PBE+D3(BJ) run on NbW3S8 (space group P-6m2) finished: volume = 18 Å³/atom
PBE+D3 run on AsF5 (space group I4/m) (remark: doubtful: it relaxed to a cell whose proportions differ from the given one's by over 8%) finished: volume = 12 Å³/atom; vs observed: AsF5 (P63/mmc): volume = 15.42 Å³/atom (diffraction)
PBE run on TiPt2Al3 (space group P-3m1) finished: volume = 16 Å³/atom
PBE+D3(BJ) run on VPtSe4 (space group C2/m) finished: volume = 20 Å³/atom
PBEsol run on perovskite TiFeO3 (space group Pnma) finished: volume = 10 Å³/atom; vs observed: TiFeO3 (R-3): volume = 10.53 Å³/atom (diffraction)
PW91 run on Mg3S2Se (space group P3m1) finished: volume = 25 Å³/atom
PBE+D3 run on CsLiZnF4 (space group P4/mmm), at 8 GPa finished: volume = 14 Å³/atom
r²SCAN run on A15 Nb3Ge, +2% biaxial strain in the (110) plane finished: volume = 17 Å³/atom; vs observed: unstrained Nb3Ge (Pm-3n): volume = 17.25 Å³/atom (diffraction)
PBEsol run on SrSnS2 (space group P2_1/c) finished: volume = 25 Å³/atom
PBE+D3(BJ) run on NaLi7O4 (space group P-43m) finished: volume = 9 Å³/atom
PBE run on Pb2HfZrO6 (space group P4/mmm) finished: volume = 15 Å³/atom
PET-OMat-S (machine-learned potential) run on W3Mo5N8 (space group C2/m) finished: volume = 10 Å³/atom
EAM (force field) run on CoAg (space group Fdd2) finished: volume = 14 Å³/atom
PBE run on AlN (space group Fm-3m) finished: volume = 8 Å³/atom; vs observed: AlN (P63mc): volume = 10.43 Å³/atom (diffraction)
WC run on Cd2SSe (space group R-3m) finished: volume = 21 Å³/atom
PBEsol run on Zn4GeSiO8 (space group P3m1) finished: volume = 11 Å³/atom